Computed values

GGA-PBEsol run on CuGd2O4 (I4/mmm, no. 139), uniaxially strained by -1.5% along [110] finished: unit cell dimension a = 3.837 angstrom, unit cell dimension c = 11.82 angstrom, crystallographic density D_x = 8.438 g/cm3, mean NN distance = 2.111 angstrom, smallest first-neighbour distance of gadolinium = 2.255 angstrom, distance from gadolinium to the furthest atom in its first coordination sphere = 2.255 angstrom; vs experiment: unstrained CuGd2O4 (I4/mmm): a = 3.892, c = 11.878 Å (295 K, X-ray diffraction)
GGA-PBEsol run on ordered Hg0.5Zn0.5S (P-6m2, no. 187) finished: unit cell dimension a = 4.169 angstrom, unit cell dimension c = 5.957 angstrom, crystallographic density D_x = 6.113 g/cm3, mean NN distance = 2.407 angstrom
GGA-PBEsol run on NaNbO3 (R3m) finished: unit cell dimension a = 5.576 angstrom, unit cell dimension c = 6.879 angstrom, crystallographic density D_x = 4.408 g/cm3, mean NN distance = 2.023 angstrom, smallest first-neighbour distance of niobium = 1.892 angstrom, distance from niobium to the furthest atom in its first coordination sphere = 2.075 angstrom; vs experiment: NaNbO3 (orthorhombic, Pbcm): density 4.55 g/cm³
GGA-PBE run on Zn2Ni5Fe3 (P4/mmm, no. 123), biaxially strained by +0.75% in the (001) plane finished: unit cell dimension a = 2.599 angstrom, unit cell dimension c = 17.31 angstrom, crystallographic density D_x = 8.401 g/cm3, mean NN distance = 2.512 angstrom, smallest first-neighbour distance of iron = 2.496 angstrom, distance from iron to the furthest atom in its first coordination sphere = 2.599 angstrom